Formula; Space group; Method; Remark; Theoretical band gap [eV]; experiment
AgAsS2; R-3; hybrid DFT (HSE06); -; 2.17; AgAsS2 (C2/c): band gap = 1.95 eV (powder, diffuse reflectance absorption edge)
monoclinic BiInS3; P2_1/m; hybrid DFT (HSE06); -; 1.96; BiInS3 (Pnma): band gap = 1.3 eV (film, 500 nm, optical absorption)
monoclinic Al48Ge11SiO96; C2/m; hybrid DFT (HSE06); -; 5.96; -
rhombohedral Zn8Ga15WO32; R-3m; DFT (PBEsol); -; 0.00; -
CaZn2As2; P-3m1; DFT (r2SCAN); -; 0.87; -
orthorhombic Cu2GeSeS2; Cmc2_1; hybrid DFT (HSE06); -; 1.29; -
Ga7BN8; Cm; hybrid DFT (HSE06); -; 3.40; -
tetragonal PrCoSi; P4/nmm; DFT (r2SCAN); 4f levels left out; 0.00; -